DFT (PBEsol) run on Ge2Si in I-4m2, -1% biaxial strain in the (001) plane finished: volume = 21.7 Å³ per atom
PET-OMat-S (machine-learned potential) run on Nb2Ge in P-3m1 finished: formation energy = 0.00 eV per atom
DFT (PBEsol) run on GaIn6P7 in R3m finished: volume = 24.6 Å³ per atom
PET-MAD-S 1.6 (machine-learned potential) run on B27-titanium monoboride, -2% biaxial strain in the (001) plane finished: volume = 10.3 Å³ per atom; vs measured: unstrained TiB (Pnma): volume = 10.67 Å³/atom (diffraction)